{"formula": "hcp aluminium", "sg": "P63/mmc", "case": "+1.6% uniaxial strain parallel to [0001]", "xc": "OFR2", "remark": "doubtful: the k-mesh, or the interpolation on it, may be too coarse", "V/N [Å³ per atom]": 16, "experiment": "unstrained Al (Fm-3m): volume 16.41 Å³/atom (diffraction)"}
{"formula": "Al2Ga4As3Sb3", "sg": "P3m1", "xc": "PET-OMAD-S (machine-learned potential)", "V/N [Å³ per atom]": 26}
{"formula": "AuZnTa6", "sg": "P4/mmm", "xc": "DFT (r2SCAN)", "V/N [Å³ per atom]": 17}
{"formula": "CaO2", "sg": "I4/mmm", "case": "at 8 GPa", "xc": "DFT (LDA)", "V/N [Å³ per atom]": 10}
{"formula": "SnMg2SiN4", "sg": "I-4", "xc": "DFT (PBEsol)", "V/N [Å³ per atom]": 12}
{"formula": "ordered Mg0.5Cd0.5S", "sg": "P-3m1", "xc": "r2SCAN-L", "V/N [Å³ per atom]": 19}
{"formula": "Ni3ZnS4", "sg": "P-43m", "xc": "DFT (LDA)", "V/N [Å³ per atom]": 15}
{"formula": "AuMn4C2As", "sg": "P-6m2", "xc": "HISS", "remark": "doubtful", "V/N [Å³ per atom]": 14}